Computed values

Compound, Space group, Case, Method, Atomic volume [Å^3/atom], experiment
wurtzite AlAs, P63mc, -, PBE, 24, AlAs (F-43m): volume = 22.67 Å³/atom (diffraction)
LiF, -, -, PBE, 8, volume = 8.17 Å³/atom (diffraction)
GaAl3N4, "P3m1, no. 156", "ε_[0001] = +1.6%, uniaxial", PBEsol, 11, -
Fe3Au, "Pm-3m, no. 221", -, r2SCAN, 14, -
AuTe2I, "Pmma, no. 51", (001) plane strained biaxially by -2%, PBE, 32, unstrained AuTe2I (Pmma): volume = 30.24 Å³/atom (diffraction)
TiNbCN, "R3m, no. 160", -, PBEsol, 10, -
AsSbSeTe2, "R3m, no. 160", -, PET-MAD-S 1.6+D3(BJ) (machine-learned potential), 29, -
Cd4MgTe5, "R3m, no. 160", -, PBEsol, 34, -
MnWO4, "Cmmm, no. 65", treated as non-magnetic, PBEsol, 10, MnWO4 (P2/c): volume = 11.50 Å³/atom (diffraction)
HfZrRe2Si2, "P-62m, no. 189", -, PBE, 16, -
AgCu11Al4, "P-4m2, no. 115", (001) plane strained biaxially by +1.5%, PET-OMAD-S (machine-learned potential), 12, -
Sn2Ge2TeO, "P4mm, no. 99", -, MACE-MPA-0 (machine-learned potential), 24, -